Calculated properties

Bi2O2S(100) surface (I4/mmm) (5.7 Å film) was studied in SCAN (remark: doubtful: it includes the strain energy of another functional's geometry), where its surface energy equals 0.95 J/m2.
phenacite-type Ge3N4(0001) surface (7.7 Å film) was studied in DFT-LDA (remark: doubtful: it includes the strain energy of another functional's geometry), where its surface energy equals 2.40 J/m2.
Within PBE+D3(BJ), a sheet of VSn3S8 (P-3m1) (2 layers) (remark: doubtful: the cells may differ in a second way, such as a distortion that only some of them made, so their differences needn't come from the stated change) is found to have a cleavage energy of 0.31 J/m2.
CdHgTe2(110) surface (Pmc21) (4.0 Å film) was studied in DFT (PBEsol), where its electron affinity equals 3.88 eV.
hexagonal ZnTiO3(0001) surface (9.4 Å film) was studied in DFT (PBE), where its ionization energy equals 6.36 eV.
Within PW91, the (110) surface of AgInS2 (Pna21) (10.6 Å film) is found to have an electron affinity of 5.05 eV.
α-RbC2N3(100) surface (8.6 Å film) was studied in rSCAN, where its electron affinity equals 1.57 eV.
CoAg(11-20) surface (P-6m2) (6.8 Å film) was studied in DFT (PBE), where its net moment equals 0.85 μB/atom.
A neutral S vacancy (next to 3 Hf) in HfNbS4 (P-3m1) (24-atom cell, from the pure elements) was studied in PET-OMat-S (machine-learned potential) (remark: doubtful: it includes the strain energy of another functional's geometry), where its defect formation energy equals 3.26 eV.
Within DFT (PBEsol), Cu substituting for Li in Li2FeCoP2 (P-4m2) (1 in 8) is found to have a density of states within about 0.4 eV of the Fermi level of 0.319 states/eV per atom.
Within DFT (PBE), Cd2TeSe (P-4m2) is found to have a highest zone-centre vibration of the computed cell of 158.6 cm⁻¹ and an energy of mixing from CdTe and CdSe in the F-43m structure of 13.76 meV/atom.
Sn incorporated on the In sublattice in CrVO4-type InVO4 (16.7% Sn) was studied in DFT (PBE), where its lattice constant a equals 5.819 Å, its lattice constant b equals 8.700 Å, its lattice constant c equals 6.765 Å, its mean distance from the doped site to its 6 nearest neighbours equals 2.194 Å and its change in volume per atom equals 0.570 %.
Within SCAN, a neutral S vacancy (next to 2 Sn and 1 Zr) in a sheet of ZrSn2S6 (27-atom cell, from the pure elements) (remark: doubtful: it includes the strain energy of another functional's geometry) is found to have a defect formation energy of 1.81 eV.
1T-PtSe2 was studied in PBE+D3(BJ), where its density of states within about 0.2 eV of the Fermi level equals 0.239 states/eV per atom and its mean Fermi velocity equals 4.688 10⁵ m/s.
Within DFT (PBEsol), the neutral N interstitial in Cu2Al3 (P-1) (35-atom cell) is found to have a largest shift of a host atom of 0.309 Å.
WCo(11-20) surface (P-6m2) (6.7 Å film) was studied in DFT (PBE) (remark: doubtful), where its work function equals 4.15 eV.
A neutral Te vacancy in ReSTe (I-4m2) (24-atom cell) was studied in DFT (PBEsol) (remark: doubtful), where its net spin moment of the cell equals 0.111 μB and its largest spin moment on one atom equals 0.040 μB.
Na6ZnSe3S (P63mc) was studied in PET-OMat-S (machine-learned potential), where its volume equals 24.4 Å³/atom.
Experimentally, ZrN (Fm-3m) has a work function of 3.9 eV. rock-salt ZrN(001) surface (15.9 Å film) was studied in DFT (PBEsol), where its work function equals 2.35 eV.
The (11-20) surface of wurtzite SiGe (P63mc) (9.9 Å film, hydrogen-capped) was studied in DFT (r2SCAN), where its surface energy relative to the bulk and H2 molecules equals 0.244 J/m².
When CdS (P63mc) is measured, the ionisation energy is 7.26 eV (photoemission). Within PBE0@PBE, the (10-10) surface of wurtzite CdS (P63mc) (18.2 Å film) is found to have an ionization energy of 7.00 eV.
Zn substituting for B in AlBN2 (P3m1) (under -1% of biaxial strain in the (0001) plane, 1 in 9) was studied in DFT (PBEsol), where its substitution energy equals 2.85 eV.
A neutral Ta vacancy (next to 3 S and 3 Se) in Ta2Mo2SSe7 (P3m1) (36-atom cell) was studied in DFT (r2SCAN), where its density of states within about 0.4 eV of the Fermi level equals 0.268 states/eV per atom.
Mg2Zn2Cd2SSe5 (P3m1) was studied in DFT (PBE), where its mean electron mass equals 0.13 m_e.